Simulation summary

formula; symmetry; case; expt.; functional; remark; result
Rh₄ZnCaO₈; F4̄3m; -; -; MACE-MPA-0 (machine-learned potential); without LO-TO splitting; highest zone-center phonon 572 cm⁻¹
1T-titanium diselenide; P3̄m1; under 1 GPa pressure; -; vdW-DF-C09; -; lowest optical phonon at the zone centre (negative if imaginary) 143.8 cm⁻¹
Ti₄Si₃Ge; Fmmm; +1.2% uniaxial strain parallel to [001]; -; LAK; -; density of states within about 0.2 eV of the Fermi level 0.550 states/eV per atom
Be₂KBO₃F₂; R3̄c; -; volume 11.77 Å³/atom (298 K, diffraction); PBE+D3; -; volume 12.0 Å³ per atom
FeB (iron monoboride); Pnma; +2.4% uniaxial strain parallel to [010]; -; GGA-PBEsol; -; "longest distance from B to its first shell of neighbours 1.821 Å; mean transverse strain -1.025 %"
Hg₆PbSe₇; R3m; in the unit cell of PbHg₆S₇; -; PBE+D3; doubtful: the gap is so narrow that the bands may be crossed or inverted; calculated smallest direct gap 0.078 eV
CuAl7; P-6m2; -; -; GGA-PBEsol; -; density of states within about 0.2 eV of the Fermi level 0.433 states/eV per atom
TiTaNbN3; I4mm; -; -; SevenNet-l3i5 (machine-learned potential); without LO-TO splitting; highest zone-center phonon 534 cm⁻¹
4H-SiC; P63mc; -1.2% biaxial strain in the (0001) plane; unstrained SiC (3C, F-43m): smallest direct gap 6.0 eV (298 K); HSE06@PBE; -; calculated smallest direct gap 4.366 eV
BeHgS2; P4/mmm; -; -; GGA-PBE; -; calculated band gap 0.00 eV
GaIn₂Sc₅N₈; Cm; +1.5% uniaxial strain parallel to [100]; -; GGA-PBEsol; -; "lattice constant a 21.17 Å; lattice constant b 3.171 Å; lattice constant c 5.487 Å; density 5.766 g/cm³; mean distance to the nearest neighbour 2.218 Å; shortest distance from N to its first shell of neighbours 2.161 Å"
MnSb₂VO₆; C2/c; -; -; PBE+U; -; largest spin moment on one atom 4.590 μB
TbCrSe3; Pnma; -; -; GGA-PBE; -; formation energy -1.45 eV per atom
SnRb₄S₄; P4̄3m; -; -; DFT-LDA; -; formation energy -1.19 eV per atom
HfZrO4; Pc; -4.5% biaxial strain in the (001) plane; -; GGA-PBEsol; -; "energy relative to the unstrained cell 72.56 meV/atom; mean in-plane stress, positive in tension -24.03 GPa"
WMoSe4; -; sheet, -2% biaxial strain in its plane; -; GGA-PBE; -; ionization energy 5.13 eV